Simulation summary

Experimentally, InTe (tetragonal TlSe-type, I4/mcm) has a band gap of 0.4 eV (77 K, scanning tunnelling spectroscopy). Within PBE0, InTe in P-6m2 is found to have a calculated min. direct gap of 1.404 eV.
Within LDA, scandium tantalate in P-4m2 (at 3 GPa) is found to have a calculated min. direct gap of 2.976 eV.
ordered GeS₀.₅Te₀.₅ in Cm (+2% biaxial strain in the (001) plane, other dimensions held) was studied in PBE0, where its calculated min. direct gap equals 1.722 eV.
InAlCdO₄ in R3m (on the lattice of InAlZnO4) was studied in PBEsol, where its calculated min. direct gap equals 1.364 eV.
ordered AlP₀.₅Sb₀.₅ in P3m1 (-1.5% uniaxial strain along [11-20], other dimensions held) was studied in MS2, where its calculated min. direct gap equals 0.821 eV.
Ge₃TiO₈ in C2/m (on the lattice of Ge3SiO8) was studied in r2SCAN, where its calculated min. direct gap equals 2.676 eV.
Within GW (G₀W₀@PBEsol), ordered Ge₀.₅Si₀.₅O₂ in Cmmm (+1% biaxial strain in the (001) plane) is found to have a calculated min. direct gap of 5.404 eV.
Ga3PAs2 in I-4m2 (on the lattice of Al3PAs2) was studied in PBEsol, where its calculated min. direct gap equals 0.741 eV.
Experiment gives BP (F-43m) a smallest direct gap of 4.25 eV (film, photo- and electroreflectance). Within HSE06@PBE, c-boron phosphide (+3% uniaxial strain along [111], other dimensions held) is found to have a calculated min. direct gap of 3.778 eV.
In experiments on unstrained LiNbO3 (R3c), the smallest direct gap is 4.0 eV (single crystal, 298 K, direct transition). Within HSE06@PBE, LN in C2/m (+1% biaxial strain in the (001) plane, other dimensions held) is found to have a calculated min. direct gap of 5.682 eV.
Experimentally, Ag2Se (P212121) has a band gap of 0.2 eV (polycrystal). silver(I) selenide in Pn-3m was studied in r2SCAN+D3(BJ), where its calculated min. direct gap equals 1.903 eV.
When unstrained BaO (NaCl type, Fm-3m) is measured, the smallest direct gap is 3.98 eV (single crystal, 2 K, direct gap at X point). NiAs-type barium monoxide (+1% biaxial strain in the (0001) plane) was studied in PBE0+SOC, where its calculated min. direct gap equals 4.548 eV.